First-principles data

DFT-PBEsol run on AlN3Sc2 (No. 10), neutral hydrogen interstitial, 24-site supercell finished: calculated maximum gap around the Fermi energy = 0.431 eV, calculated electronic gap between occupied and empty levels = 0.000 eV
PW91 run on GeN4Si2 (No. 6) finished: calculated maximum gap around the Fermi energy = 3.723 eV, calculated electronic gap between occupied and empty levels = 3.723 eV
DFT-PBEsol run on ilmenite-type ZnSnO3 (R-3), Cd substituting for Zn, 1 in 8 finished: calculated maximum gap around the Fermi energy = 1.344 eV, calculated electronic gap between occupied and empty levels = 1.344 eV [experimental value: undoped ZnSnO3 (R-3): band gap = 3.7 eV (powder, optical absorption)]
DFT-PBEsol run on Mg2S4SeZn3 (No. 8), neutral selenium-on-sulfur antisite defect (site 2 of 4), 30-site supercell finished: calculated maximum gap around the Fermi energy = 1.806 eV, calculated electronic gap between occupied and empty levels = 1.806 eV